compound  space group  system  method  remark  volume [Å³/atom]  measured
Co4GeSi3  R3  -  MACE-MPA-0 (machine-learned potential)  -  11.1  -
Mo4S5Se3  Pm  Pm-type order, 25% pairs of dissimilar atoms  LDA  -  18.0  -
6H-SiC  P63mc  +1.5% uniaxial strain along [0001]  Tersoff (force field)  -  10.5  unstrained SiC (6-layer polytype, P63mc): volume = 10.36 Å³/atom (diffraction)
W4SeS7  R3m  biaxial ε_∥ = +0.5%, (0001) plane  SevenNet-l3i5+D3(BJ) (machine-learned potential)  -  17.7  -
InGa2N2Sb  Imm2  -  GGA-PBE  -  17.8  -
LiCoSc2  Fm-3m  -  GGA-PBEsol  -  16.0  -
Pb2CoMgO4  P4/mmm  -  rVV10  -  15.2  -
WNi  P4/mmm  biaxial ε_∥ = +1.6%, (001) plane  LDA  -  12.8  -
Ti4MoN5  R-3m  -3% uniaxial strain along [0001]  PET-OMAD-S (machine-learned potential)  -  9.3  -
Co3SeSn2S  R3m  -  GGA-PBEsol  -  15.5  -
As2S2Te  I41md  -  LDA  doubtful: it relaxed to a cell whose proportions differ from the given one's by over 8%  23.4  -
AuGa3  Amm2  biaxial ε_∥ = +3%, (001) plane  GGA-PBEsol  -  18.1  -
SrSc2TiO6  R32  -  GGA-PBEsol  -  12.4  -
Y2HfSiO7  Cm  -  GGA-PBE  -  14.8  -
TaVO5  P2/m  -  GGA-PBEsol  -  12.5  TaVO5 (Pnma): volume = 16.19 Å³/atom (diffraction)
Zr2PtAg  P4/mmm  -  RPBE  -  20.0  -
Lu3Co6Ge2  Im-3m  -  GGA-PBE  -  15.1  -
Ba2ZrTiO6  Fm-3m  -1% [110] uniaxial strain  PET-OMAD-S (machine-learned potential)  -  13.5  -
In3GaP4  R3m  biaxial ε_∥ = -2.4%, (0001) plane  CHGNet 0.3.0+D3(BJ) (machine-learned potential)  -  23.3  -
TiPtAl2  Pmn2_1  -  PET-OMat-S (machine-learned potential)  -  15.5  -
K5AgSe3  P-62m  -  GGA-PBEsol  -  35.6  -
CsCl-type SiRu  -  -  GGA-PBE  -  12.6  -
Na2Zn2CS  P4mm  -  GGA-PBEsol  -  16.4  -
Sn2STe  P4/mmm  -  PET-MAD-S 1.6 (machine-learned potential)  -  28.9  -
copper antimony diselenide  R3m  -  LDA  -  24.6  -
Ba2SrTi3O9  Cm  +1% biaxial strain in the (001) plane  GGA-PBE  -  13.2  -
MgZn2O3  P3m1  -3% biaxial strain in the (10-10) plane  rigid-ion Morse (force field)  -  11.5  -
Co2Ni2GeSi3  Pm  +1% [001] uniaxial strain  GFN1-xTB (tight binding)  -  13.0  -
WMoN2  P3m1  biaxial ε_∥ = +1%, (10-10) plane  GGA-PBE  -  12.0  -
SrAl2ZrO6  I-42m  -  SevenNet-0 (machine-learned potential)  -  10.4  -
YSc2In2N5  Imm2  -  GGA-PBEsol  -  12.3  -
CdMnTe2  P4/mmm  -  GGA-PBEsol  not the ground state  25.0  -